Computed values

## ordered Hf0.5Ti0.5B2 in #71
GGA-PBE results
DOS within ~0.4 eV of EF: 0.121 states/eV per atom
modulus of rigidity (Hill average): 246.4 GPa
aggregate Young's modulus Y (VRH): 556.6 GPa
ω_max(Γ) of the simulation cell: 851.5 cm-1
orientationally averaged unscreened plasma frequency: 4.026 eV
direction-averaged ρλ: 22.32 10⁻¹⁶ Ω m²

## In1 Te1 in #194
PET-OMat-S+D3(BJ) (machine-learned potential) results
average volume per atom: 35.4 Å³/atom
experiment: In1 Te1 (Fm-3m): volume = 29.22 Å³/atom (diffraction)

## Al3 Ru2(001) slab in #139, 7.1 Å film
optB86b-vdW results
remark: doubtful: it includes the strain energy of another functional's geometry
γ_surf: 1.57 J/m2

## NaAu3 in Fm-3m
PET-OMat-S (machine-learned potential) results
ω_max(Γ) of the simulation cell: 215.2 cm-1

## LuVAs2Cl2 in Pm, sheet, 2 layers
PBE+D3(BJ) results
cleaving energy: 0.35 J/m2

## Al1 N3 Sc2 in #71, carbon dopant on a nitrogen site (C_N) (site 2 of 2), 16.7% C
GGA-PBE results
unit-cell edge length a: 3.107 angstrom
unit cell dimension b: 4.479 angstrom
unit-cell edge length c: 9.321 angstrom
average nearest-neighbor distance at the 6-coordinate dopant site: 2.214 angstrom
ΔV/V (per-atom volumes): 1.927 %

## Ca1 O6 Ta2(100) slab in #136, 7.4 Å film
GGA-PBE results
mean distance to the closest neighbouring atom: 1.953 angstrom
slab thickness between the outermost nuclei: 7.285 angstrom
closest atom–atom distance: 1.818 angstrom

## Cl6 Cs2 Sc1 Tl1 in #225
rSCAN results
remark: doubtful: it includes the strain energy of another functional's geometry
enthalpy of formation: -2.17 eV atom⁻¹

## Mg1 O6 Sn5 in #25, 2D sheet, 2 layers
MACE-MPA-0+D3(BJ) (machine-learned potential) results
cleaving energy: 0.64 J/m2

## ordered InSe0.5S0.5 in #160, tellurium dopant on a selenium site (Te_Se), 1 in 7
MACE-MPA-0+D3(BJ) (machine-learned potential) results
energy of substitution: 0.62 eV

## Re3N in Amm2, Nb substituting for Re (12-fold site), under +3% of biaxial strain in the (11-20) plane, 1 in 24
GGA-PBEsol results
energy of substitution: -0.01 eV

## Fe1 Pt1 Si2 in #4
GGA-PBE results
enthalpy of formation: -0.40 eV atom⁻¹